Simulation summary

When NiSe2 (Pa-3) is measured, the Debye temperature is 297 K (calorimetric). pyrite-type nickel diselenide (space group No. 205) was studied in vdW-DF3-opt2, where its longitudinal speed of sound equals 4.78 km/s, its transverse speed of sound equals 2.51 km/s and its Debye temperature equals 324 K. In experiments on InAs (F-43m), the longitudinal speed of sound is 4.2 km/s, the transverse speed of sound is 2.35 km/s and the Debye temperature is 249 K (sphalerite). Within revPBE, indium monoarsenide is found to have a longitudinal speed of sound of 3.87 km/s, a transverse speed of sound of 2.18 km/s and a Debye temperature of 230 K. As measured, BaSnO3 (Pm-3m) has a longitudinal speed of sound of 6.37 km/s (at 95% of full density, at room temperature, by ultrasonic pulse-echo, on a polycrystal), a transverse speed of sound of 3.814 km/s (polycrystal, 95% dense, ultrasonic pulse-echo) and a Debye temperature of 522 K (ceramic, from elastic constants, 95% dense, ultrasonic pulse-echo). cubic barium metastannate was studied in optB86b-vdW, where its longitudinal speed of sound equals 6.21 km/s, its transverse speed of sound equals 3.68 km/s and its Debye temperature equals 501 K. Experimentally, Ca2CuO3 (Immm) has a Debye temperature of 513 K (polycrystal, calorimetric, heat capacity fit). Within RPBE, dicalcium cuprate (space group No. 71) is found to have a longitudinal speed of sound of 6.55 km/s, a transverse speed of sound of 3.68 km/s and a Debye temperature of 500 K. When Mo2BC (Cmcm) is measured, the Debye temperature is 529 K (orthorhombic, calorimetric, counted per Mo atom only). Within GGA-PBE, molybdenum boron carbide (space group No. 63) is found to have a longitudinal speed of sound of 8.14 km/s, a transverse speed of sound of 4.68 km/s and a Debye temperature of 706 K. In experiments on FeSe2 (Pnnm), the Debye temperature is 366 K (calorimetric). Within GGA-PBEsol, marcasite-type iron diselenide (space group No. 58) is found to have a longitudinal speed of sound of 6.09 km/s, a transverse speed of sound of 3.73 km/s and a Debye temperature of 484 K. When Co (P63/mmc) is measured, the longitudinal speed of sound is 5.73 km/s (polycrystal), the transverse speed of sound is 3.1 km/s (293 K) and the Debye temperature is 445 K (calorimetric, low-temperature limit). hcp cobalt metal was studied in revPBE+D3, where its longitudinal speed of sound equals 6.52 km/s, its transverse speed of sound equals 3.60 km/s and its Debye temperature equals 544 K. Experimentally, Nb2CAs (P63/mmc) has a Debye temperature of 520 K (211 MAX phase, calorimetric). Within revPBE, Nb<sub>2</sub>CAs MAX phase is found to have a longitudinal speed of sound of 6.78 km/s, a transverse speed of sound of 3.90 km/s and a Debye temperature of 524 K.